First-principles data

Within r2SCAN, for the best-conducting or the mean polarisation, TlTiS2 in R-3m (wavelength: 633, thickness: 10) is found to have an energy of the lowest plasmon for the best-conducting or the mean polarisation of 8.12 eV.
Ag2BrCl in R-3m was studied in vdW-DF-cx, where its density equals 6.28 g/cm³ and its energy above competing phases equals 3 meV/atom.
Within DFT (PBEsol), rhombohedral CaCN<sub>2</sub> in R-3m, No. 166 is found to have a volume of 14.3 Å³/atom. Experimentally, it has a volume of 14.54 Å³/atom (diffraction).
Within r2SCAN+rVV10, Cs3TaSe4 in Pnma is found to have a volume of 38.8 Å³/atom.
Within r2SCAN meta-GGA, cubic BiCdPd in F-43m, No. 216 is found to have a volume of 23.3 Å³/atom.
SrMo2N2 in R-3m was studied in DFT (PBEsol), where its calculated band gap equals 0.00 eV.
tetragonal ZnN<sub>6</sub> in I-42d, No. 122 was studied in HSE06 hybrid DFT, where its calculated least direct gap equals 5.18 eV.
NaHg3 in Pm-3m was studied in r2SCAN meta-GGA, where its resistivity at 300 K of a square wire 8 nm wide in r2SCAN equals 37.4 μΩ cm.
K2AuBi in P63/mmc was studied in r2SCAN+rVV10, where its formation energy equals -0.40 eV/atom.
Within a learned potential, harmonic, on a structure that the potential relaxed and DFT didn't, hexagonal Rh<sub>12</sub>W<sub>3</sub>Te in P-6m2, No. 187 (element: Te) is found to have a lowest optical phonon at Γ (negative if imaginary) by a learned potential of 77 cm⁻¹, a highest phonon at Γ without the LO shift by a learned potential of 257 cm⁻¹, a lowest phonon among the waves that double the cell (negative if imaginary) by a learned potential of 45 cm⁻¹, a most imaginary phonon (negative, or 0 if there is none) by a learned potential of 0 cm⁻¹, a top of the phonon spectrum by a learned potential of 257 cm⁻¹ and a mean phonon frequency by a learned potential of 168 cm⁻¹.
orthorhombic CAs<sub>2</sub>O<sub>5</sub> in P2<sub>1</sub>2<sub>1</sub>2<sub>1</sub>, No. 19 was studied in r2SCAN+rVV10, where its volume equals 15.9 Å³/atom.
Within DFT (PBEsol), ThGe2O6 in R32 is found to have a density of 7.66 g/cm³.
tetragonal CuLiSb in P4/nmm, No. 129 was studied in r2SCAN meta-GGA, where its width of the clear window above the lowest plasmon equals 0.25 eV, its width of the hyperbolic range of photon energy equals 0.00 eV, its chroma C* equals 48, its lightness L* equals 73, its redness a* equals 27 and its yellowness b* equals 40.
KSn2 in P63/mmc was studied in r2SCAN meta-GGA, where its volume equals 31.1 Å³/atom.
Within r2SCAN+D4, tetragonal Li<sub>2</sub>CN<sub>2</sub> in I4/mmm, No. 139 is found to have a volume of 11.6 Å³/atom. In the lab, it shows a volume of 11.78 Å³/atom (diffraction).
rhombohedral Sn<sub>2</sub>SrAs<sub>2</sub> in R-3m, No. 166 (temperature: 600, doping: 20) was studied in r2SCAN meta-GGA, where its complexity factor with 10²⁰ electrons per cm³ at 600 K equals 9.6, its ratio of the best axis's peak power factor with electrons at 600 K to the worst axis's at that doping equals 3.5, its complexity factor with 10²⁰ holes per cm³ at 600 K equals 2.0, its ratio of the best axis's peak power factor with holes at 600 K to the worst axis's at that doping equals 2.0 and its two-signed Seebeck coefficient at 600 K equals 0 μV/K.
Within r2SCAN+rVV10, monoclinic SnCaI<sub>4</sub> in P2<sub>1</sub>/m, No. 11 is found to have a volume of 40.5 Å³/atom.
tetragonal BaNH in I4mm, No. 107 was studied in G0W0 from r2SCAN (with r2SCAN's spin-orbit coupling added), where its calculated least direct gap by G0W0 with spin-orbit coupling equals 3.04 eV and its calculated excess of the least direct gap over the band gap by G0W0 with spin-orbit coupling equals 0.00 eV.
orthorhombic NiScSi<sub>3</sub> in Cmmm, No. 65 was studied in r2SCAN+rVV10, where its energy above competing phases equals -26 meV/atom and its states at Fermi level equals 0.24 per eV per atom.
orthorhombic HfPbO<sub>3</sub> in Amm2, No. 38 was studied in HSE06 hybrid DFT, where its magnetic moment equals 0.00 μB/atom.
rhombohedral NdAl3B4O12 was studied in r2SCAN meta-GGA, where its lattice thermal conductivity in its best direction at 300 K by the Boltzmann equation in r2SCAN equals 10.25 W/(m K), its free path beyond which half of the heat is carried at 300 K by the Boltzmann equation in r2SCAN equals 22.8 nm, its mean lattice thermal conductivity with one isotope of each element at 300 K by the Boltzmann equation in r2SCAN equals 10.17 W/(m K), its share of the heat-carrying phonons' scattering that is by four-phonon collisions at 300 K by the Boltzmann equation in r2SCAN equals 7 %, its lattice thermal conductivity along a at 300 K by the Boltzmann equation in r2SCAN equals 10.25 W/(m K) and its lattice thermal conductivity along b at 300 K by the Boltzmann equation in r2SCAN equals 10.25 W/(m K).
trigonal HgCa<sub>2</sub>F<sub>6</sub> in P-3m1, No. 164 was studied in r2SCAN+rVV10, where its density equals 5.38 g/cm³, its energy above competing phases equals 1 meV/atom and its cohesive energy equals 4.58 eV/atom.
Within r2SCAN meta-GGA, hexagonal MoTeSe in P6<sub>3</sub>mc, No. 186 is found to have an electron effective mass of 0.48 m_e.
tetragonal KRbTe in P4/nmm, No. 129 was studied in DD-RSH-CAM with spin-orbit coupling, where its calculated excess of the least direct gap over the band gap by DD-RSH-CAM equals 0.00 eV.